Computed values

## W2MoS2Se2Te2 in P3m1, No. 156, biaxial ε_∥ = -1.5%, (0001) plane
r²SCAN+D3(BJ) results
lattice constant a: 3.270 Å
lattice constant c: 20.59 Å
density: 8.197 g/cm³
mean distance to the nearest neighbour: 2.545 Å
shortest distance from W to its first shell of neighbours: 2.429 Å
longest distance from W to its first shell of neighbours: 2.525 Å

## GdTe2 in P4/nmm, -1% uniaxial strain along [001]
PBEsol results
lattice constant a: 4.397 Å
lattice constant c: 8.758 Å
density: 8.091 g/cm³
mean distance to the nearest neighbour: 3.134 Å
shortest distance from Gd to its first shell of neighbours: 3.147 Å
longest distance from Gd to its first shell of neighbours: 3.242 Å

## InSc3N4 in R3m, No. 160, biaxial ε_∥ = +3.6%, (0001) plane
r2SCAN results
lattice constant a: 3.607 Å
lattice constant c: 32.91 Å
density: 4.107 g/cm³
mean distance to the nearest neighbour: 2.114 Å
shortest distance from N to its first shell of neighbours: 2.088 Å
longest distance from N to its first shell of neighbours: 2.201 Å

## SrN6 in P21/m, +1% uniaxial strain along [100]
r2SCAN results
lattice constant a: 5.357 Å
lattice constant b: 4.024 Å
lattice constant c: 9.431 Å
density: 2.838 g/cm³
mean distance to the nearest neighbour: 1.394 Å
shortest distance from Sr to its first shell of neighbours: 2.702 Å
experimental value: unstrained SrN6 (Fddd): density = 2.73 g/cm³

## BaSrRu2O6 in Imm2, No. 44, +1.5% uniaxial strain parallel to [001]
r2SCAN results
lattice constant a: 5.590 Å
lattice constant b: 7.902 Å
lattice constant c: 5.741 Å
density: 6.851 g/cm³
mean distance to the nearest neighbour: 2.122 Å
shortest distance from Sr to its first shell of neighbours: 2.575 Å

## ErAgTe2 in P-421m, No. 113, P = 4 GPa
PBEsol results
lattice constant a: 6.730 Å
density: 8.522 g/cm³
mean distance to the nearest neighbour: 2.840 Å
shortest distance from Ag to its first shell of neighbours: 2.820 Å
longest distance from Ag to its first shell of neighbours: 2.820 Å
change in volume: -8.626 %
experimental value: ErAgTe2 (tetragonal, AgGdTe2 type, P-421m) at ambient pressure: density = 7.6 g/cm³ (single crystal, X-ray)

## Ir3Se2Te4 in C2/m, No. 12
r2SCAN results
lattice constant a: 19.57 Å
lattice constant b: 3.941 Å
lattice constant c: 5.281 Å
density: 10.16 g/cm³
mean distance to the nearest neighbour: 2.577 Å
β of the conventional cell: 92.40 °

## TiO2 in P3121, No. 152
PBEsol results
lattice constant a: 5.699 Å
lattice constant c: 6.260 Å
density: 2.260 g/cm³
mean distance to the nearest neighbour: 1.804 Å
experimental value: TiO2 (phase not stated): density = 4.1 g/cm³

## C6N12O16 in P21/c, No. 14
HSE06+D3 results
lattice constant a: 9.576 Å
lattice constant b: 9.651 Å
lattice constant c: 9.024 Å
density: 2.016 g/cm³
mean distance to the nearest neighbour: 1.248 Å
β of the conventional cell: 101.5 °
experimental value: a = 9.667, b = 9.63, c = 9.056 Å (single crystal, 298 K, single-crystal X-ray diffraction, on the paper's own axes)

## ZnAl2O4 spinel in Fd-3m
HSE06 results
lattice constant a: 8.089 Å
density: 4.601 g/cm³
mean distance to the nearest neighbour: 1.919 Å
shortest distance from Al to its first shell of neighbours: 1.913 Å
longest distance from Al to its first shell of neighbours: 1.913 Å
experimental value: a = 8.09 Å (spinel), density = 4.58 g/cm³ (spinel)

## HfFe4Al8 in I4/mmm, at 2.5 GPa
PBEsol results
lattice constant a: 8.446 Å
lattice constant c: 4.897 Å
density: 5.873 g/cm³
mean distance to the nearest neighbour: 2.514 Å
shortest distance from Al to its first shell of neighbours: 2.457 Å
longest distance from Al to its first shell of neighbours: 3.123 Å

## Cd2Hg4S3Se3 in Cm, No. 8, biaxial ε_∥ = -1.6%, (100) plane
r2SCAN results
lattice constant a: 18.98 Å
lattice constant b: 4.215 Å
lattice constant c: 8.428 Å
density: 6.871 g/cm³
mean distance to the nearest neighbour: 2.591 Å
shortest distance from Cd to its first shell of neighbours: 2.548 Å

## ZrW2MoSe3S5 in Pm, No. 6, -0.5% uniaxial strain parallel to [100]
r²SCAN+D3(BJ) results
lattice constant a: 5.725 Å
lattice constant b: 3.298 Å
lattice constant c: 12.62 Å
density: 6.634 g/cm³
mean distance to the nearest neighbour: 2.454 Å
shortest distance from Zr to its first shell of neighbours: 2.480 Å

## C28H20F4N6 in P21/m, No. 11, P = 1.5 GPa
rVV10 results
lattice constant a: 6.340 Å
lattice constant b: 22.84 Å
lattice constant c: 7.985 Å
density: 1.604 g/cm³
mean distance to the nearest neighbour: 1.195 Å
change in volume: -8.014 %
experimental value: C28H20F4N6 (P21/m): a = 6.669, b = 22.884, c = 8.37 Å (single crystal, 300 K, single-crystal X-ray diffraction, on the paper's own axes)

## C6H2Br2N2O in P212121, No. 19, P = 1 GPa
HSE06+D3 results
lattice constant a: 4.064 Å
lattice constant b: 6.488 Å
lattice constant c: 26.76 Å
density: 2.616 g/cm³
mean distance to the nearest neighbour: 1.335 Å
shortest distance from C to its first shell of neighbours: 1.080 Å
experimental value: C6H2Br2N2O (P212121): a = 4.098, b = 6.553, c = 26.857 Å (200 K, diffraction, on the paper's own axes)

## rutile MgF2 in P42/mnm
r2SCAN results
lattice constant a: 4.622 Å
lattice constant c: 3.046 Å
density: 3.179 g/cm³
mean distance to the nearest neighbour: 1.980 Å
shortest distance from F to its first shell of neighbours: 1.980 Å
longest distance from F to its first shell of neighbours: 1.995 Å
experimental value: a = 4.62 Å (tP6), density = 3.148 g/cm³ (theoretical density)

## BiSbP2Te6 in Cm, No. 8, biaxial ε_∥ = -4.5%, (100) plane
r²SCAN+D3(BJ) results
lattice constant a: 15.04 Å
lattice constant b: 3.920 Å
lattice constant c: 9.952 Å
density: 6.585 g/cm³
mean distance to the nearest neighbour: 2.736 Å
shortest distance from Te to its first shell of neighbours: 2.538 Å

## CaFeSb2O6 in R3, No. 146
PBEsol results
lattice constant a: 5.458 Å
lattice constant c: 15.31 Å
density: 5.493 g/cm³
mean distance to the nearest neighbour: 2.078 Å

## HgZn4S3Se2 in Imm2, No. 44, biaxial ε_∥ = -2.4%, (100) plane
HSE06 results
lattice constant a: 4.053 Å
lattice constant b: 3.878 Å
lattice constant c: 27.63 Å
density: 5.478 g/cm³
mean distance to the nearest neighbour: 2.388 Å
shortest distance from Zn to its first shell of neighbours: 2.334 Å

## C2H6Cl2SO in P21, No. 4, P = 4 GPa
r²SCAN+D3(BJ) results
lattice constant a: 5.265 Å
lattice constant b: 6.532 Å
lattice constant c: 7.433 Å
density: 1.990 g/cm³
mean distance to the nearest neighbour: 1.336 Å
shortest distance from H to its first shell of neighbours: 1.081 Å

## KPbCoH6 in Cm, No. 8
PBEsol results
lattice constant a: 8.401 Å
lattice constant b: 4.849 Å
lattice constant c: 5.150 Å
density: 4.927 g/cm³
mean distance to the nearest neighbour: 1.753 Å
β of the conventional cell: 90.00 °

## Al2GeSe in I-42d, No. 122, P = 4 GPa
HSE06 results
lattice constant a: 5.616 Å
lattice constant c: 11.37 Å
density: 3.807 g/cm³
mean distance to the nearest neighbour: 2.418 Å

## BaCa5O6 in C2/m, +1.5% biaxial strain in the (001) plane
HSE06 results
lattice constant a: 6.154 Å
lattice constant b: 10.67 Å
lattice constant c: 6.002 Å
density: 3.889 g/cm³
mean distance to the nearest neighbour: 2.377 Å
shortest distance from Ca to its first shell of neighbours: 2.330 Å

## SiO2 in I41/amd, No. 141, initial symmetry I41/amd
r2SCAN results
lattice constant a: 7.155 Å
lattice constant c: 42.05 Å
density: 1.668 g/cm³
mean distance to the nearest neighbour: 1.611 Å
shortest distance from Si to another atom: 1.605 Å
experimental value: SiO2 (phase not stated): density = 2.65 g/cm³ (crystalline)